Computed values

1. cubic LiMgN (F-43m): evGW0@r2SCAN computed Eg 3.80 eV [measured: LiMgN (alloy, Fm-3m): band gap 3.3 eV]
2. K4H3F (I4/mmm): r2SCAN (remark: doubtful) hole effective mass mh* harmonically averaged over directions 1.303 m_0
3. orthorhombic Nb13W3 (Amm2), neutral vacancy on the Nb sublattice (VNb) (site 3 of 7), cell size N_atoms = 32: PBEsol D(E) averaged from about 0.4 eV below to about 0.4 eV above EF 1.109 states/eV per atom
4. orthorhombic Pd5Ni4 (Immm), (010) face, 8.0 Å thick layer: PBEsol D(E) averaged from about 0.2 eV below to about 0.2 eV above EF 1.744 states/eV per atom, spin polarization near the Fermi level -73.48 %, maximum spin magnetic moment on a single atom 0.949 μ_B
5. Y3PtGa3 (P-1), neutral Pt-on-Ga antisite (next to 1 Ga and 3 Pt), 28-atom cell, from the pure elements: PBEsol formation energy -0.19 eV
6. monoclinic NaZnSO4F (C2/c), neutral vacancy on the S sublattice (VS), cell size N_atoms = 32: r2SCAN+D4 (remark: doubtful) computed widest band gap in the vicinity of the Fermi level 1.957 eV
7. In5AlP3Sb3 (Cm), neutral P-on-In antisite (site 3 of 5), 36-atom cell, from the pure elements: optPBE-vdW (remark: doubtful: it includes the strain energy of another functional's geometry) formation energy 1.59 eV
8. tetragonal TiMoC (I4_1md), (110) face, 6.0 Å thick layer: PBEsol E_surf 3.10 J/m^2